{"compound": "rhombohedral AgBiSe2", "space_group": "R-3m, rhombohedral", "system": "at a pressure of 3 GPa", "method": "HSE06 hybrid DFT", "cell length a [Å]": 4.117, "length of lattice vector c [Å]": 19.41, "theoretical density [g cm⁻³]": 8.304, "average nearest-neighbour interatomic distance [Å]": 2.855, "d_min(Ag–first shell) [Å]": 2.835, "distance from Ag to its farthest first-shell neighbor [Å]": 2.835, "experiment": "AgBiSe2 (P-3m1) at ambient pressure: density = 7.95 g/cm³ (300 K, X-ray density); AgBiSe2 (R-3m) at ambient pressure: a = 4.165, c = 19.793 Å (diffraction)"}
{"compound": "tetragonal TaW4Ru4", "space_group": "I4/mmm, tetragonal", "method": "r2SCAN meta-GGA", "elastic tensor component C33 [GPa]": 452.5, "elastic tensor component C44 [GPa]": 119.3, "Poisson's ratio (Voigt–Reuss–Hill average)": 0.333, "longitudinal wave velocity of the polycrystalline aggregate [km/s]": 5.236, "polycrystalline shear wave velocity [km/s]": 2.623, "Debye temperature derived from elastic moduli [K]": 352.3}
{"compound": "orthorhombic MgBeZn3Se5", "space_group": "Imm2, orthorhombic", "method": "PET-MAD-S 1.6 (machine-learned potential)", "isotropic shear modulus μ (Hill approximation) [GPa]": 30.04, "E_Hill [GPa]": 77.26, "Poisson's ratio (Voigt–Reuss–Hill average)": 0.286, "longitudinal wave velocity of the polycrystalline aggregate [km/s]": 4.634, "polycrystalline shear wave velocity [km/s]": 2.537, "Debye temperature derived from elastic moduli [K]": 299.6}
{"compound": "tetragonal LaFeSi", "space_group": "P4/nmm, tetragonal", "system": "(100) biaxial strain, ε∥ = +3%, ε⊥ = 0", "method": "HSE06 hybrid DFT", "near-Fermi-level density of states (DOS, window half-width ≈ 0.2 eV) [states/eV per atom]": 0.753, "elastic strain energy [meV atom⁻¹]": 14.31, "average in-plane stress (tensile positive) [GPa]": 3.529}
{"compound": "monoclinic InBiS2", "space_group": "C2/c, monoclinic", "method": "MACE-MPA-0 (machine-learned potential)", "lowest ω_opt(Γ) (< 0 if imaginary) [1/cm]": -60.45}
{"compound": "tetragonal CaTeO4", "space_group": "I4_1/a, tetragonal", "method": "GW (G0W0@PBE)", "computed smallest valence-to-conduction band gap at the same k-point [eV]": 4.167}
{"compound": "trigonal HfVS3Te", "space_group": "P3m1, trigonal", "system": "+3% (0001) biaxial strain", "method": "DFT-LDA", "net spin moment [Bohr magnetons per atom]": 0.2}
{"compound": "trigonal PbZnTe2", "space_group": "P3m1, trigonal", "method": "HSE06 hybrid DFT", "theoretical density [g cm⁻³]": 5.965, "average nearest-neighbour interatomic distance [Å]": 2.816, "cell length a [Å]": 4.410, "length of lattice vector c [Å]": 17.45, "average nearest-neighbor distance at the 4-coordinate Pb site [Å]": 3.156}